Computed values

DFT-r2SCAN gives K1 O3 Sn1 (space group P4mm, #99) a lattice parameter along the a axis of 3.773 Å, a c of 5.791 Å, a ρ of 4.147 g cm⁻³ and a ⟨d_NN⟩ of 2.150 Å. DFT-HSE06 predicts that Co1 Ir3 Sb4 Te4 (space group R3, #146) (+2.4% equibiaxial strain in (0001)) has a lattice parameter along the a axis of 9.213 Å, a c of 10.88 Å, a ρ of 10.17 g cm⁻³, a ⟨d_NN⟩ of 2.649 Å, a shortest Te nearest-neighbour distance of 2.639 Å and a longest Te–neighbour distance in the first coordination sphere of 2.830 Å. DFT-r2SCAN gives Cu1 Ir1 Sr1 Zn1 (space group R3m, #160) a lattice parameter along the a axis of 4.321 Å, a c of 15.75 Å, a ρ of 7.995 g cm⁻³, a ⟨d_NN⟩ of 2.608 Å, a shortest Sr nearest-neighbour distance of 2.897 Å and a longest Sr–neighbour distance in the first coordination sphere of 3.743 Å. DFT-r2SCAN gives RaN2 (space group C2/c) a lattice parameter along the a axis of 7.338 Å, a b lattice parameter of 4.535 Å, a c of 7.535 Å, a ρ of 6.970 g cm⁻³, a ⟨d_NN⟩ of 1.728 Å and a lattice angle β of the conventional cell of 105.1 degrees. DFT-r2SCAN gives Ag1 La1 Mo2 O8 (space group I-4, #82) (under an applied pressure of 20 GPa) a lattice parameter along the a axis of 5.142 Å, a c of 10.70 Å, a ρ of 6.654 g cm⁻³, a ⟨d_NN⟩ of 1.866 Å, a shortest Ag nearest-neighbour distance of 2.342 Å and a longest Ag–neighbour distance in the first coordination sphere of 2.392 Å. DFT-r2SCAN gives Al1 K3 P2 (space group Ibam, #72) (+1.6% equibiaxial strain in (001)) a lattice parameter along the a axis of 7.800 Å, a b lattice parameter of 14.33 Å, a c of 6.360 Å, a ρ of 1.926 g cm⁻³, a ⟨d_NN⟩ of 2.816 Å and a shortest K nearest-neighbour distance of 3.180 Å. DFT-r2SCAN gives La1 Ni1 Rh1 Zn1 (space group R3m, #160) a lattice parameter along the a axis of 4.308 Å, a c of 14.31 Å, a ρ of 7.923 g cm⁻³ and a ⟨d_NN⟩ of 2.565 Å. DFT-r2SCAN gives B2 C1 Ir2 La1 (space group I4/mmm, #139) a lattice parameter along the a axis of 3.875 Å, a c of 10.49 Å, a ρ of 11.74 g cm⁻³ and a ⟨d_NN⟩ of 1.958 Å. In experiments on ScPd2Sn (Fm-3m), a = 6.503 Å (diffraction). DFT-r2SCAN predicts that full-Heusler ScPd2Sn has a lattice parameter along the a axis of 6.539 Å, a ρ of 8.943 g cm⁻³ and a ⟨d_NN⟩ of 2.832 Å. When unstrained C1 Si1 (6H, P63mc) is measured, the density is 3210 kg/m³ (300 K). DFT-r2SCAN predicts that C1 Si1 (space group Imm2, #44) (-1.5% equibiaxial strain in (001)) has a lattice parameter along the a axis of 3.022 Å, a b lattice parameter of 5.551 Å, a c of 5.260 Å, a ρ of 3.018 g cm⁻³, a ⟨d_NN⟩ of 1.736 Å and a shortest Si nearest-neighbour distance of 1.859 Å. DFT-r2SCAN predicts that Al2 As3 Ga2 P1 (space group Fmm2, #42) (+1.5% equibiaxial strain in (001)) has a lattice parameter along the a axis of 8.071 Å, a b lattice parameter of 8.071 Å, a c of 11.08 Å, a ρ of 4.135 g cm⁻³, a ⟨d_NN⟩ of 2.420 Å and a shortest P nearest-neighbour distance of 2.392 Å. As measured, In1 Se1 (phase not stated) has a density of 5.55 g/cm³. rVV10 predicts that In1 Se1 (space group P-1, #2) has a lattice parameter along the a axis of 4.213 Å, a b lattice parameter of 4.716 Å, a c of 6.352 Å, a ρ of 5.767 g cm⁻³, a ⟨d_NN⟩ of 2.733 Å and a mean bond length at the Se site for 3-fold coordination of 2.747 Å.